Calculated properties

vdW-DF run on YBO2Se(100) surface (Cmc2_1), 8.4 Å film finished: ionization energy = 5.1 eV
PBEsol run on barium disulfide (C2/c) finished: lattice constant a = 9.103 Å, lattice constant b = 4.697 Å, lattice constant c = 8.965 Å, density = 3.948 g/cm³, mean distance to the nearest neighbour = 2.445 Å, β of the conventional cell = 117.9 °; vs expt.: a = 9.299, b = 4.736, c = 8.993 Å (diffraction, on the paper's own axes), density 3.84 g/cm³ (YbS2 type, single crystal, X-ray density, X-ray diffraction)
r²SCAN+D3(BJ) run on Mo2Re2S5Te3 (Pm) finished: lattice constant a = 5.697 Å, lattice constant b = 3.246 Å, lattice constant c = 13.25 Å, density = 7.511 g/cm³, mean distance to the nearest neighbour = 2.454 Å, β of the conventional cell = 92.04 °
r²SCAN-L run on Ca3PClBr2 (P4/mmm) finished: energy of formation = -2.1 eV/atom